Zr5GaSn2 (space group I4/mcm) / PBEsol / average volume per atom 21 Å³ per atom
Ag5Se2Cl (space group C2/m) / PET-OMat-S (machine-learned potential) / average volume per atom 22 Å³ per atom
Al3Tl4AgBa2 (space group P-4m2) / r2SCAN+rVV10 / average volume per atom 27 Å³ per atom
β-WB (space group Cmcm), -0.8% uniaxial strain along [010] / HSE06 / average volume per atom 10 Å³ per atom; vs lab value: unstrained WB (I41/amd): volume = 10.27 Å³/atom (diffraction)
RhIrSi2 (space group P2_1/m), ε_biax = -0.5% in the (010) plane / PBEsol / average volume per atom 14 Å³ per atom
Co2RuNiCu3 (space group Fmm2), I4mm order with 0% unlike pairs / MACE-MPA-0 (machine-learned potential) / average volume per atom 12 Å³ per atom
MnPdCoFe3 (space group P3m1), P = 5 GPa / HSE06 / average volume per atom 13 Å³ per atom
C2H6Br5SeTa (space group Cmc21) / r2SCAN+rVV10+SOC / average volume per atom 20 Å³ per atom